Computed values

We ran vdW-DF-C09 on Na₃Pd [I4/mmm] and found that its volume is 22.5 Å³ per atom.

We ran PBEsol+DMFT on Cs₂VF₄ [I4/mmm] and found that its largest lasting moment of a d shell in the paramagnet is 2.972 μB and its largest instantaneous moment of a d shell is 3.006 μB.

We ran SOGGA on PtCu3 [R-3m] and found that its volume is 12.4 Å³ per atom.

When Ga₂AlNSb₂ [P3m1] is calculated with r2SCAN, the lowest optical phonon at the zone centre (negative if imaginary) is 33.34 cm⁻¹.

We ran LDA (VWN) on Fr2ScInI6 [Fm-3m] and found that its calculated band gap is 1.83 eV.

We ran DD-r2SCANH on Ca₄NSbTe [Cmcm] and found that its calculated band gap is 1.73 eV.

We ran r2SCAN on Zr₂Ge [I4/mcm] and found that its electrons' mean free path at 300 K is 8.974 nm.

We ran RPA@r2SCAN on AsSeI [P2₁/m] and found that its energy of formation is -0.24 eV per atom.

We ran PET-OMat-S (machine-learned potential) on ZnTl₂SnAs₄ [I-42m] (remark: without LO-TO splitting) and found that its top optical phonon is 202 cm⁻¹.

We ran PBEsol+D3(BJ) on chalcopyrite AgTlSe₂ and found that its volume is 27.4 Å³ per atom. In the lab, AgTlSe2 (P-31m) shows a volume of 28.01 Å³/atom (diffraction).

We ran r2SCAN on Ni₃Zn₃Si [R-3m] and found that its density is 7.552 g/cm³, its mean distance to the nearest neighbour is 2.410 Å, its lattice constant a is 7.843 Å, its lattice constant c is 4.956 Å and its mean distance from the Si site to its 6 nearest neighbours is 2.410 Å.

When Zr3Se4Te2 [P-3m1] is calculated with r2SCAN+rVV10, the density of states within about 0.2 eV of the Fermi level is 0.147 states/eV per atom.

We ran HSE03 on Pb₂SnNbO₆ [R3m] and found that its calculated band gap is 0.00 eV.

We ran OFR2 on Sc₂N [P6₃mc] ((11-20) biaxial strain, ε = +1.2%) and found that its density of states within about 0.2 eV of the Fermi level is 0.747 states/eV per atom, its energy relative to the unstrained cell is 2.862 meV/atom and its mean in-plane stress, positive in tension is 2.688 GPa.

When AgCuSb₂ [Amm2] is calculated with PET-OMat-S (machine-learned potential), the bulk modulus is 56 GPa.

We ran r2SCAN on Sc₂AuZnSi₂ [P-6m2] and found that its lowest optical phonon at the zone centre (negative if imaginary) is -92.60 cm⁻¹.